| compound | symmetry | case | method | result | experiment |
|---|---|---|---|---|---|
| K2PtI4Cl2 | I4/mmm, no. 139 | - | r2SCAN+rVV10 | net magnetic moment 0.00 μB per atom | - |
| wolframite-type MnReO4 | - | - | DFT-r2SCAN | density 7.57 g/cm³; energy above competing phases 42 meV/atom; cohesive energy 5.52 eV/atom | - |
| KNiSbO4 | Cm, no. 8 | - | DFT-r2SCAN | computed least direct gap 1.82 eV | - |
| Tl2HfBr6 | P21/c | no spin | DFT-PBE | volume 37.2 Å³ per atom | - |
| K2CoSe2 | Ibam | - | r2SCAN+rVV10 | density 3.48 g/cm³; energy above competing phases -56 meV/atom; cohesive energy 3.44 eV/atom | - |
| Cs2TlCuF6 | Fm-3m, no. 225 | - | HSE06+D3 | formation energy -2.23 eV per atom | - |
| lanthanum trichloride | Pm-3m, no. 221 | - | DFT-PBE | volume 22.8 Å³ per atom | - |
| GdO(OH) | Pmn21 | compare: structure | LDA against the same structure | energy in LDA above the lower structure in its try's report 32 meV per atom | - |
| PbBi6Te10 | R-3m, no. 166 | - | r2SCAN+rVV10 | formation energy -0.30 eV per atom | formation enthalpy -333 kJ/mol (298 K) |
| SrSO4·H2O | P3_2, no. 145 | - | r2SCAN+rVV10 | density 3.31 g/cm³; cohesive energy 4.66 eV/atom | - |
| CaTcO3 | Pnma | - | DFT-PBE | formation energy -2.12 eV per atom | - |
| RbCuMnF6 | I-4m2, no. 119 | - | r2SCAN+U | volume 14.7 Å³ per atom | - |
| BaFeF4 | Cmc2_1, no. 36 | - | r2SCAN+U | density 4.88 g/cm³; energy above competing phases -9 meV/atom | density 4.74 g/cm³ |
| CsTl2AlF6 | I4/mmm | - | DFT-r2SCAN | density 6.17 g/cm³; cohesive energy 4.28 eV/atom | - |
| MgPd | P4/mmm | - | DFT-PBE | computed band gap 0.00 eV | - |
| La2NiCrO6 | P2_1/c, no. 14 | - | r2SCAN+U | largest atomic moment 1.75 μB; magnetisation 0.40 T; lead of parallel spins over the best other order 3 meV per magnetic atom | - |
| Li2FeO3 | Fddd, no. 70 | - | r2SCAN+U | net magnetic moment 0.00 μB per atom | - |
| LiHoS2 | R-3m, no. 166 | - | DFT-PBE | shear modulus 29 GPa; Young's modulus 72 GPa | - |
| GdLuGe | Pnma, no. 62 | - | DFT-r2SCAN | formation energy -0.79 eV per atom | - |
| aluminium tetraoxycarbide | Cmc2_1, no. 36 | - | DFT-PBE | formation energy -2.26 eV per atom | formation enthalpy -2303 kJ/mol (powder, 298.15 K, vapour pressure measurements) |
| K2NiF5 | P4/mmm, no. 123 | - | r2SCAN+U | energy above competing phases 1 meV/atom | - |
| sodium monosulfide | P6_3/mmc, no. 194 | - | DFT-HSE06 | formation energy -1.07 eV per atom | Na2S (Fm-3m): formation enthalpy -364.8 kJ/mol (298 K) |
| Na3LaI6 | C2, no. 5 | - | DFT-r2SCAN | electronic permittivity by r2SCAN 3.48 | - |
| BaMg4Si3 | P4/mmm, no. 123 | - | DFT-PBE | bulk modulus 52 GPa | - |